GGA-PBEsol gives V2O2Te (I41md) (at 15 GPa) a density of electronic states g(E) within roughly 0.2 eV on either side of the Fermi level of 0.722 states/eV per atom and a largest local spin magnetic moment μ_spin of 0.000 μB.

optB88-vdW gives monoclinic ordered Ge0.5Si1.5C3 (Cm) (+2.4% biaxial strain in the (010) plane) a density of electronic states g(E) within roughly 0.2 eV on either side of the Fermi level of 0.155 states/eV per atom.

GGA-PBEsol predicts that trigonal Pt2NiCu3 (P-3m1) (-2% biaxial strain in the (0001) plane) has a density of electronic states g(E) within roughly 0.2 eV on either side of the Fermi level of 0.792 states/eV per atom, an electron spin polarization in an energy window around EF of -50.94 % and a largest local spin magnetic moment μ_spin of 0.702 μB.

rVV10 gives trigonal Cu2SnSiO4 (P-3m1) a density of electronic states g(E) within roughly 0.2 eV on either side of the Fermi level of 0.310 states/eV per atom.

r²SCAN predicts that hexagonal FeNbSe4 (P-6m2) has a density of electronic states g(E) within roughly 0.2 eV on either side of the Fermi level of 0.503 states/eV per atom, an electron spin polarization in an energy window around EF of -21.76 % and a largest local spin magnetic moment μ_spin of 2.419 μB.

r²SCAN gives orthorhombic AlInAu2Sb4 (P222) (on the lattice of AlInGa2Sb4) a density of electronic states g(E) within roughly 0.2 eV on either side of the Fermi level of 0.490 states/eV per atom.

AM05 predicts that Ru5Ni3 (Pmm2) has a density of electronic states g(E) within roughly 0.2 eV on either side of the Fermi level of 1.210 states/eV per atom.

r²SCAN gives fluorite-type CoSi2 (-2% biaxial strain in the (001) plane) a density of electronic states g(E) within roughly 0.2 eV on either side of the Fermi level of 0.310 states/eV per atom and a mean Fermi velocity ⟨vF⟩ of 8.079 10⁵ m/s.

GGA-PBEsol predicts that hexagonal SiC (P6_3/mmc) has a density of electronic states g(E) within roughly 0.2 eV on either side of the Fermi level of 0.108 states/eV per atom.

GGA-PBE predicts that rock-salt TaC has a density of electronic states g(E) within roughly 0.2 eV on either side of the Fermi level of 0.322 states/eV per atom, a mean Fermi velocity ⟨vF⟩ of 9.459 10⁵ m/s, a Drude plasma energy ħω_p averaged over directions of 8.159 eV and an orientationally averaged ρλ figure of merit of 7.072 10⁻¹⁶ Ω m². As measured, it has a plasma energy of 7.9 eV (fit to optical phase data).

PBE+D3(BJ) predicts that VReS3Se (P3m1) (on the lattice of WReS3Se) has a density of electronic states g(E) within roughly 0.2 eV on either side of the Fermi level of 0.691 states/eV per atom, an electron spin polarization in an energy window around EF of -7.77 % and a largest local spin magnetic moment μ_spin of 0.602 μB.

LDA (VWN) gives WB4 (Immm) (+1.5% biaxial strain in the (001) plane) a density of electronic states g(E) within roughly 0.2 eV on either side of the Fermi level of 0.086 states/eV per atom.

GGA-PBE predicts that Co4OsN4 (P-43m) (on the lattice of Mg4OsN4) (remark: doubtful) has a density of electronic states g(E) within roughly 0.2 eV on either side of the Fermi level of 0.697 states/eV per atom.

GGA-PBEsol gives InGa3P2Sb2 (R3m) (on the lattice of InAl3P2Sb2) (remark: doubtful) a density of electronic states g(E) within roughly 0.2 eV on either side of the Fermi level of 0.032 states/eV per atom.

revPBE predicts that rhombohedral ZnZrH6 (R-3m) (at 5 GPa) (remark: doubtful) has a density of electronic states g(E) within roughly 0.2 eV on either side of the Fermi level of 0.048 states/eV per atom.

WC predicts that InGaSe2 (P4/mmm) has a density of electronic states g(E) within roughly 0.2 eV on either side of the Fermi level of 0.409 states/eV per atom and a mean Fermi velocity ⟨vF⟩ of 7.788 10⁵ m/s.

LDA predicts that trigonal ordered GaP0.5Sb0.5 (P3m1) (at 3 GPa) has a density of electronic states g(E) within roughly 0.2 eV on either side of the Fermi level of 0.060 states/eV per atom.

LDA predicts that orthorhombic PtNiSi2 (Pmc2_1) (-3.6% uniaxial strain along [010]) has a density of electronic states g(E) within roughly 0.2 eV on either side of the Fermi level of 0.213 states/eV per atom.

GGA-PBEsol gives monoclinic Co2PtNiSi4 (Pm) (-2.4% uniaxial strain along [010]) a density of electronic states g(E) within roughly 0.2 eV on either side of the Fermi level of 0.281 states/eV per atom, a ΔE vs. the undeformed cell of 1.905 meV atom⁻¹ and a uniaxial normal stress (compression negative) of -1.703 GPa.

GGA-PBE gives hexagonal Ru (P6_3/mmc) (remark: doubtful) a density of electronic states g(E) within roughly 0.2 eV on either side of the Fermi level of 1.088 states/eV per atom.

GGA-PBEsol predicts that trigonal BiCuCoSn (P3m1) has a density of electronic states g(E) within roughly 0.2 eV on either side of the Fermi level of 0.622 states/eV per atom, a mean Fermi velocity ⟨vF⟩ of 4.918 10⁵ m/s, a Drude plasma energy ħω_p averaged over directions of 4.834 eV, an unscreened plasma energy in the basal plane of 5.395 eV, an unscreened plasma frequency along c of 3.450 eV and an orientationally averaged ρλ figure of merit of 11.26 10⁻¹⁶ Ω m².

LDA gives cubic ScCd3C (Pm-3m) a density of electronic states g(E) within roughly 0.2 eV on either side of the Fermi level of 0.437 states/eV per atom.

GGA-PBE gives tetragonal Al2NP (P-4m2) (+0.8% biaxial strain in the (110) plane) (remark: doubtful) a density of electronic states g(E) within roughly 0.2 eV on either side of the Fermi level of 0.084 states/eV per atom.

GGA-PBEsol predicts that rammelsbergite (NiAs2) has a density of electronic states g(E) within roughly 0.2 eV on either side of the Fermi level of 0.408 states/eV per atom.

GGA-PBE gives CoNi6Al (P4/mmm) (on the lattice of TiNi6Al) a density of electronic states g(E) within roughly 0.2 eV on either side of the Fermi level of 1.202 states/eV per atom, an electron spin polarization in an energy window around EF of -64.20 % and a largest local spin magnetic moment μ_spin of 1.889 μB.

SCAN predicts that tetragonal Cd3Al (P4/mmm) (on the lattice of Ga3Al) has a density of electronic states g(E) within roughly 0.2 eV on either side of the Fermi level of 0.339 states/eV per atom.

BLYP gives tetragonal NbW3 (P4/mmm) a density of electronic states g(E) within roughly 0.2 eV on either side of the Fermi level of 0.397 states/eV per atom and a mean Fermi velocity ⟨vF⟩ of 8.129 10⁵ m/s.

LDA+SOC gives hexagonal LaCu2 (P6/mmm) (at 3 GPa) a density of electronic states g(E) within roughly 0.2 eV on either side of the Fermi level of 0.602 states/eV per atom and a mean Fermi velocity ⟨vF⟩ of 5.347 10⁵ m/s.

GGA-PBE predicts that rhombohedral PbCdTe2 (R-3m) (-1.2% uniaxial strain along [0001]) has a density of electronic states g(E) within roughly 0.2 eV on either side of the Fermi level of 0.083 states/eV per atom.

GGA-PBEsol gives trigonal VMoN2 (P3m1) a density of electronic states g(E) within roughly 0.2 eV on either side of the Fermi level of 0.420 states/eV per atom.

PBE+D3 gives Ag4In2SnSb (Pmm2) a density of electronic states g(E) within roughly 0.2 eV on either side of the Fermi level of 0.389 states/eV per atom, a Voigt–Reuss–Hill shear modulus of 10.41 GPa, an E_Hill of 29.64 GPa, a Poisson's ratio νH in the Hill approximation of 0.424, a polycrystalline longitudinal sound velocity of 3.041 km/s and a polycrystalline transverse sound velocity of 1.105 km/s.

LDA gives orthorhombic Fe3Co (Cmmm) (+3% uniaxial strain along [010]) a density of electronic states g(E) within roughly 0.2 eV on either side of the Fermi level of 0.813 states/eV per atom, a mean Fermi velocity ⟨vF⟩ of 3.220 10⁵ m/s, an electron spin polarization in an energy window around EF of -22.66 % and a largest local spin magnetic moment μ_spin of 2.531 μB.